We ran PBE0+D3(BJ) on tetragonal Nb2O5 (#139) and found that its theoretical smallest direct gap is 3.103 eV. When Nb2O5 (orthorhombic, Pbam) is measured, the band gap is 3.5 eV.

When trigonal Cd2AsCl (#156) (+1.2% equibiaxial strain in (0001)) is calculated with B3PW91 (remark: doubtful: the run may have ended in a false, metastable or unconverged electronic or spin state), the theoretical smallest direct gap is 0.536 eV.

When ThO2 (Fm-3m) (+2% biaxial strain in the (001) plane, other dimensions held) is calculated with LDA, the theoretical smallest direct gap is 4.309 eV. Experimentally, unstrained ThO2 (fluorite (cubic), Fm-3m) has a band gap of 5.4 eV (single crystal, spectroscopic ellipsometry).

When Cd3In2SnO8 (Cm) is calculated with HSEsol, the theoretical smallest direct gap is 1.637 eV.